Calculated properties

DFT-PBEsol gives CaCuP (space group P63/mmc) a volumetric mass density of 4.183 g/cm³, an average nearest-neighbor distance of 2.535 angstrom, an a-axis lattice constant of 3.978 angstrom, a c of 7.796 angstrom and a mean bond length between the Ca site and its 12 nearest neighbours of 3.012 angstrom. As measured, it has a = 4.055 Å (X-ray diffraction).
DFT-PBE predicts that Ag2GaAlO4 (space group P-6m2) (under biaxial strain of -0.8% in the (10-10) plane) has an atomic volume of 11.8 Å^3/atom.
DFT (LDA) predicts that Pb4SnS3Te2 (space group I4mm) (under biaxial strain of +3% in the (001) plane) has a (001) out-of-plane strain of -0.668 %.
Stillinger-Weber (force field) predicts that CdZn2Te3 (space group P63mc) has a K_0 of 50 GPa.
PET-OMAD-S (machine-learned potential) gives ZrPbS (space group P4/nmm) (-4.5% biaxial strain in the (001) plane) an atomic volume of 20.0 Å^3/atom.
DFT-PBEsol predicts that hafnium mononitride (space group P63/mmc) has an a-axis lattice constant of 3.131 angstrom, a c of 5.399 angstrom, a volumetric mass density of 13.95 g/cm³, an average nearest-neighbor distance of 2.256 angstrom, a shortest Hf–X distance (X in the first shell) of 2.256 angstrom and a maximum first-shell Hf–neighbour separation r_max of 2.256 angstrom. When HfN (fcc, Fm-3m) is measured, the density is 13.84 g/cm³ (theoretical density).
DFT-PBEsol predicts that Co4SiGe3 (space group R3) (under biaxial strain of +1% in the (0001) plane) has a strain energy of 2.716 meV/atom and an average in-plane stress (σ_xx + σ_yy)/2 (tensile > 0) of 3.718 GPa.
DFT-HSE06 predicts that magnesium ferrite (space group I41/amd) has a net magnetization of 0.00 μB per atom. In experiments on MgFe2O4 (spinel, Fd-3m), the saturation moment per atom is 0.157 μB (0 K).
MS2 predicts that TiWAl6 (space group C2/m) (remark: doubtful: it includes the strain energy of another functional's geometry) has a formation enthalpy of -0.28 eV/atom.
DFT-PBE gives K2Na3Br5 (space group I4/mmm) (remark: doubtful) a direction-averaged hole mass m_h (harmonic mean) of 1.615 m_e.
vdW-DF-cx predicts that zinc blende mercuric selenide (space group F-43m) has an atomic volume of 29.4 Å^3/atom. Experiment gives it a volume of 28.07 Å³/atom (diffraction).
WC gives HfTi4Se10 (space group P-3m1) (external pressure of 3 GPa) a mean density of states in a window of roughly ±0.4 eV centred on E_F of 0.294 states/eV per atom.